In the lab, Cs2IrF6 (P-3m1) shows a volume of 18.78 Å³/atom (296 K, diffraction). When Cs2IrF6 [P-3m1] is calculated with HSE06, the V/N is 19.7 Å^3/atom. We ran HSE12s on tetragonal Al2 Ta1 Zn1 [I$\bar{4}$m2] and found that its bulk modulus B$_0$ is 134 GPa. When rhombohedral Na2 O6 S1 Zr1 [R$\bar{3}$] is calculated with PBEsol, the elastic constant C$_{11}$ is 294.7 GPa, the elastic constant C$_{12}$ is 112.8 GPa, the elastic constant C$_{13}$ is 98.20 GPa and the elastic constant C$_{33}$ is 290.8 GPa. When trigonal Cd4 Mg4 S7 Se1 [P3m1] is calculated with PBEsol, the formation energy per atom is -0.99 eV per atom. We ran HSE12s on TaPd6Zn [P4/mmm] (at 9 GPa) and found that its V/N is 14.2 Å^3/atom. We ran HSE06 on monoclinic Ag2 Br4 K1 Rb5 [C2/m] (-0.75% strain applied along the [100] axis) and found that its V/N is 44.0 Å^3/atom. When HgS (P3221) is measured, the volume is 23.55 Å³/atom (diffraction). When alpha-mercuric sulfide is calculated with rev-vdW-DF2, the V/N is 24.1 Å^3/atom. We ran PBEsol on cubic Pd12 W1 [Im$\bar{3}$] and found that its DOS within ~0.4 eV of E$_F$ is 1.126 states/eV per atom, its VRH shear modulus G is 58.24 GPa, its Hill Young's modulus E$_H$ is 158.7 GPa, its elastic constant C$_{11}$ is 287.4 GPa, its elastic constant C$_{12}$ is 145.4 GPa and its elastic constant C$_{44}$ is 51.00 GPa. We ran PBEsol on orthorhombic Fe1 Hf3 [Pnma] and found that its V/N is 18.7 Å^3/atom. We ran M11 on tetragonal Ag2 Cd1 Sn1 Te4 [I$\bar{4}$2m] (-2% strain applied along the [001] axis) and found that its E$_{onset}$ (α = 10 μm⁻¹) is 4.644 eV, its R at 589 nm is 16.47 %, its refractive index at 589 nm is 2.366, its extinction coefficient κ (λ = 589 nm) is 0.000, its refractive index at 193 nm is 2.467 and its extinction coefficient κ (λ = 193 nm) is 0.823. When orthorhombic Co6 Ta1 Ti5 [Cmmm] (at a pressure of 5 GPa) is calculated with LDA (remark: doubtful), the net spin moment is 0.00 Bohr magnetons per atom. We ran PBEsol on hexagonal Mn3 N1 [P6$_3$22] and found that its net spin moment is 0.64 Bohr magnetons per atom.